Calculated properties

## Cs2CdGe (space group P-6m2)
r²SCAN results
maximum atomic magnetic moment μ_max: 0.13 Bohr magnetons
μ_0M_s: 0.03 T
absolute value of the spin polarization at EF: 23 %
energy of the lowest non-ferromagnetic order relative to the ferromagnetic state: 1 meV per magnetic atom

## Cu2Sb (space group P4/nmm)
r²SCAN+D4 results
net magnetization: 0.00 μB per atom

## Ca4Rh5Si3 (space group C2/m)
r²SCAN results
enthalpy of formation: -0.71 eV/atom

## Ra3IBr5 (space group Amm2)
r²SCAN+rVV10 results
mean atomic volume: 37.0 Å³ per atom

## Co3NiN (space group Pm-3m)
r²SCAN results
mean atomic volume: 10.1 Å³ per atom

## UNiAl (space group P-62m)
r²SCAN results
mean atomic volume: 17.6 Å³ per atom

## Li2AlRhS4 (space group C2/c)
HSE results
theoretical smallest direct gap: 2.70 eV

## Rh2Te (space group Pnma)
GGA-PBE results
shear modulus G: 28.2 GPa
Young's modulus: 80 GPa

## Pb2TiTcO6 (space group Pnc2)
r²SCAN+U results
crystallographic density Dx: 8.67 g/cm³
energy above the lowest-energy combination of other phases: 6 meV atom⁻¹

## Rb2AuBi (space group P63/mmc)
r²SCAN+rVV10 results
mean atomic volume: 35.9 Å³ per atom

## RbAu2Br6Cl (space group Cc)
HSE results
theoretical electronic band gap: 1.68 eV

## MnTiO3 (space group R3c)
PBE+U results
maximum atomic magnetic moment μ_max: 4.20 Bohr magnetons
μ_0M_s: 0.00 T
energy of the lowest non-ferromagnetic order relative to the ferromagnetic state: -17 meV per magnetic atom
experiment: ordered moment = 3.9 μB (for Mn, 2 K, neutron diffraction)